Simulation summary

Calculations on 10^20.25 cm⁻³ B-doped Si after growth at 1200 °C in 10^−1 bar of hydrogen followed by an anneal at 300 °C with VASP (PBEsol) yield a log₁₀(p/cm⁻³) of 20.25 and a thermodynamic supersaturation of 0.0106 eV.
Calculations on IrPS (P2₁/c, no. 14) with r²SCAN yield an atomic volume of 15.2 Å^3/atom.
With r²SCAN, we obtain for Li₅O₂(OH) (P1̄, no. 2) an atomic volume of 8.0 Å^3/atom.
With r²SCAN+rVV10, we obtain for Sr₂Pb₅O₁₂(100) surface (C2/m, no. 12) an IP of 5.74 eV.
Calculations on CoSn-type RhPb(0001) surface with PBE yield a surface energy per unit area of 0.80 J/m2.
With r²SCAN, we obtain for PdPt₄SnP (P4/mmm, no. 123) a magnetic moment of 0.00 Bohr magnetons per atom.
With r²SCAN, we obtain for Ba2ZnUO6 (Fm-3m) a ΔEf of -3.02 eV/atom.
Calculations on ScIn(PO₄)₂ (I4̄m2, no. 119) with r²SCAN yield a magnetic moment of 0.00 Bohr magnetons per atom.
With VASP (PBEsol with hybrid band edges), we obtain for MoS₂ containing 10^19.8 Nb atoms/cm³, grown at 1100 °C and anion richness 0.76 (0 = anion-poor, 1 = anion-rich) a log₁₀(p/cm⁻³) of 18.65, an acceptor level above the valence band maximum of 0.177 eV and a thermodynamic supersaturation of -0.559 eV.
Calculations on Heusler YPd₂Pb with r²SCAN+rVV10 yield a ΔEf of -0.75 eV/atom.
Calculations on lutetium tellurate (Lu₂TeO₆) (P321, no. 150) with r²SCAN yield an atomic volume of 13.1 Å^3/atom.
Calculations on a 20 µm thick 3C-AlGaN₂ layer doped at 4 × 10¹⁵ cm⁻³ with VASP (mBJ) yield a breakdown voltage (BV) of 5530 V, a peak electric field at breakdown of 3.59 MV/cm, a log10 tunneling leakage at breakdown of -12 A/cm² and an E(αn = 10⁴ cm⁻¹) of 4.12 MV/cm.
Calculations on Ba2RhAg (Amm2) with r²SCAN yield a magnetic moment of 0.00 Bohr magnetons per atom.
Calculations on 500 °C-annealed GaAs with a GaP content of 30% and magnesium doping of 10^19.24 cm⁻³ (growth conditions: 1000 °C, anion share 0.8, 10^−2 bar hydrogen) with HSE (33% exact exchange) with charged-cell correction yield an acceptor level above the valence band maximum of 0.0264 eV.
Calculations on La₂MgAl₂S₇ (P2₁, no. 4) with r²SCAN yield a computed minimum direct band gap of 3.14 eV.
With r²SCAN+rVV10, we obtain for ThPt3B (P4mm) an atomic volume of 16.5 Å^3/atom.
With r²SCAN+rVV10, we obtain for PbSn(BO₃)₂ (R3̄, no. 148) an atomic volume of 12.0 Å^3/atom.
Calculations on BaBe2Se3 (Cmcm) with r²SCAN+rVV10 yield a ΔEf of -1.39 eV/atom.
With RPBE, we obtain for Pt on Ru(0001) at 10000 Pa and 300 °C an E_exch with layer 2 (minimum) of 0.93 eV, an activation energy for O + H of 0.73 eV and an energy barrier for the OH + H reaction of 0.31 eV.
Experimentally, Rh2O3 (R-3c) has a density of 8.2 g/cm³ (rhombohedral). With r²SCAN, we obtain for dirhodium trioxide (Rh₂O₃) (R3̄c, no. 167) a mass density of 7.97 g/cc, an E_hull (compound itself excluded from the hull) of 7 meV/atom and a crystal binding energy relative to isolated atoms of 4.77 eV/atom.
With VASP (PBEsol with hybrid band edges), we obtain for 4H-SiC co-doped with Al (10^18.1 cm⁻³) and Ge (10^19.8 cm⁻³) and grown at 1525 °C with an anion share of 0.5 a log₁₀(p/cm⁻³) of 16.04, an acceptor level above the valence band maximum of 0.354 eV and a thermodynamic supersaturation of 0.149 eV.
When NaTaO3 (Pnma) is measured, the formation enthalpy is -2.856 eV/atom (orthorhombic perovskite, powder, 298 K, oxide melt solution calorimetry with thermochemical cycle). With r²SCAN, we obtain for orthorhombic perovskite sodium metatantalate (Pnma, no. 62) a ΔEf of -2.90 eV/atom.
With r²SCAN+rVV10, we obtain for SrAuIn(112) surface (Pnma, no. 62) a surface energy per unit area of 0.89 J/m2.
With r²SCAN, we obtain for LaAlSi(001) surface (P4/nmm, no. 129) a surface energy per unit area of 0.85 J/m2.
With r²SCAN+rVV10, we obtain for CsBeBN₂ (Fmmm, no. 69) an atomic volume of 14.7 Å^3/atom.
With r²SCAN, we obtain for the (010) surface of SrPtAl2 (Cmcm) a vacuum work function of 2.29 eV.
Calculations on ordered Cd₀.₅Zn₀.₅Se (P4̄m2, no. 115) with r²SCAN+rVV10 yield a ΔEf of -0.55 eV/atom.
Calculations on Th₃Ga₂(100) surface (P4/mbm, no. 127) with PBE yield a surface energy per unit area of 1.25 J/m2.
With PBE, we obtain for TiC on a 2.5 nm/0.7 nm HfO₂/SiO₂ gate dielectric (2 O-plane N, 4 contact-plane Ga) a W_sep of 3.76 J/m2.
Calculations on UTaO₅F (P2₁/c, no. 14) with r²SCAN+rVV10 yield an atomic volume of 14.8 Å^3/atom.
With PBE, we obtain for AcTe (Pm3̄m, no. 221) a ΔEf of -1.40 eV/atom.
With r²SCAN, we obtain for PtB₂S₂ (P2₁/c, no. 14) a mass density of 7.30 g/cc, a crystal binding energy relative to isolated atoms of 4.94 eV/atom and a DOS at EF of 0.097 per eV per atom.